Calculated properties

crystal & symmetry & system & theory & remark & cell volume per atom [Å^3/atom] & expt. \\
\hline
AlB2P2As & I-4m2 & -1.5% biaxial strain in the (100) plane & DFT-r2SCAN & - & 15 & - \\
ordered Au$_4$Sn$_{0.5}$Si$_{0.5}$ & P$\bar{4}$2m & - & DFT-r2SCAN & - & 20 & - \\
MnLaSi$_2$ & Cmcm & - & DFT-HSE06 & - & 20 & volume 18.86 Å³/atom (293 K, diffraction) \\
Pd$_4$Ag$_4$Ge & I4/mmm & - & PET-OMat-S (machine-learned potential) & - & 16 & - \\
ordered CdS$_{0.5}$Se$_{0.5}$ & I4$_1$/amd & - & DFT (LDA) & - & 20 & - \\
Al$_3$Ta$_2$ & C2/m & - & SevenNet-l3i5 (machine-learned potential) & doubtful: it relaxed to a cell whose proportions differ from the given one's by over 8% & 16 & - \\
indium disilicate (In$_2$Si$_2$O$_7$) & C2/m & ε_[001] = -1%, uniaxial & DFT-r2SCAN & - & 12 & unstrained In2Si2O7 (C2/m): volume 11.89 Å³/atom (300 K, diffraction) \\
AuMoTi$_2$ & P4/mmm & - & AM05 & - & 16 & - \\
ZnS & P42/mnm & - & PET-OMAD-S (machine-learned potential) & - & 20 & ZnS (4-layer polytype, P63mc): volume 19.81 Å³/atom (diffraction) \\
Ti3WCN3 & P4/mmm & - & mBEEF & - & 10 & - \\
NbZr$_2$C$_3$ & I4/mmm & - & PET-OMat-S (machine-learned potential) & - & 12 & - \\
InAlPSb & Pmm2 & - & DFT-r2SCAN & - & 27 & - \\
NbZrAs$_2$ & P$\bar{6}$m2 & - & PET-OMat-S (machine-learned potential) & - & 20 & - \\
CuSc$_2$Mg$_2$ & I4/mmm & ε_[100] = -0.5%, uniaxial & DFT (LDA) & - & 19 & - \\
MgPbPAs & I212121 & - & DFT-r2SCAN & - & 28 & - \\
Zn5S2Se2Te & I-4m2 & - & PET-OMat-S (machine-learned potential) & - & 23 & - \\
zinc-blende BeSe & F-43m & at 5 GPa & GFN1-xTB (tight binding) & - & 16 & - \\
CoPdSn2 & P-3m1 & - & PET-OMat-S (machine-learned potential) & - & 19 & - \\
hexagonal CoMnGe & - & +0.8% equibiaxial strain in (10$\bar{1}$0) & DFT-HSE06 & - & 13 & - \\
Cu3Au-type Ni$_3$Pt & - & - & r2SCAN+rVV10 & - & 12 & - \\
Hf2InN & R3m & - & DFT-r2SCAN & - & 17 & - \\
PtYAs & P6$_3$mc & - & DFT-r2SCAN & - & 20 & - \\
GeSc$_2$Te$_4$ & R$\bar{3}$m & - & DFT (LDA) & - & 27 & - \\
BiSnIn & F$\bar{4}$3m & - & OFR2 & - & 31 & - \\